CuLaO2 in P63/mmc
functional: PBEsol, with faces that a learned potential relaxed and DFT didn't
formation energy of a 5 nm particle, from slabs that a learned potential relaxed and DFT didn't: -2.179 eV per atom

Ag2Li7As3 in P63/mcm
functional: HSE06
calculated band gap: 0.21 eV

LiBe2InTe4 in Pmn21, Na on Be's site
functional: the study of a defect (r2SCAN, against HSE06's band edges)
defect's formation energy in mid-gap, under the growth that favours it: 0.37 eV

CaYPd6B in F-43m
functional: r2SCAN
formation energy: -0.80 eV/atom

OsRb2O5 in Pnma
functional: r2SCAN
bulk modulus: 24 GPa

Y2Fe3Co in R-3m
functional: r2SCAN
largest atomic moment: 2.68 μB
magnetisation: 0.81 T
size of the spin polarisation at Fermi level: 16 %
lead of parallel spins over the best other order: 149 meV per magnetic atom

GaRh2Fe7 in P4/mmm
functional: r2SCAN
bulk modulus: 193 GPa

TiZn2GeO6 in R3
functional: a hybrid's calculation of manganese's light (HSE06 ΔSCF on r2SCAN+U's structure, scaled to measurement)
energy of Mn²⁺'s emission: 1.89 eV

C12As4N12IF31 in P1
functional: HSE06+D3
calculated least direct gap: 3.85 eV
density: 2.58 g/cm³

Ag6BiO11C in Cc
functional: r2SCAN
density: 6.96 g/cm³
energy above competing phases: 26 meV/atom
cohesive energy: 3.57 eV/atom
states at Fermi level: 0.49 per eV per atom

Mo4Ga2C3 in P-6m2
functional: r2SCAN
bulk modulus: 236 GPa

Cu2Si2O5 in P2/c
functional: r2SCAN+U+rVV10
magnetic moment: 0.00 μB/atom

SnLu2S4 in Fd-3m, (1 1 1) slab
functional: r2SCAN
adsorption energy of whole H2 in r2SCAN: -0.24 eV

K19BaOC8N16F3 in C2, (2 0 -1) slab
functional: r2SCAN+rVV10
surface energy: 0.42 J/m2

CaPbMgWO6 in P21
functional: r2SCAN+rVV10
shear modulus: 73 GPa
Young's modulus: 189 GPa

In2Mo2C in P63/mmc
functional: r2SCAN
magnetic moment: 0.00 μB/atom

YBC in Cmcm
functional: PBEsol
density: 4.92 g/cm³
energy above competing phases: 63 meV/atom
states at Fermi level: 0.18 per eV per atom

LaCo2P4 in I4/mmm
functional: PBEsol
volume: 15.9 Å³/atom

NiFeTa2Ge2 in P21/m
functional: r2SCAN
magnetic moment: 0.00 μB/atom

In7Cd15Cu8CaBS32 in P1
functional: r2SCANh
magnetic moment: 0.00 μB/atom

SnHgCs2S4 in C2/m
functional: r2SCAN+rVV10
bulk modulus: 14 GPa

RhAuS2 in R-3m
functional: r2SCAN+rVV10
density: 8.07 g/cm³
energy above competing phases: -44 meV/atom
cohesive energy: 4.43 eV/atom

ZnY2Se4 in P63mc
functional: r2SCAN+rVV10
shear modulus: 25 GPa
Young's modulus: 67 GPa

ZnGa2GeAsP3 in Cm
functional: r2SCAN
magnetic moment: 0.00 μB/atom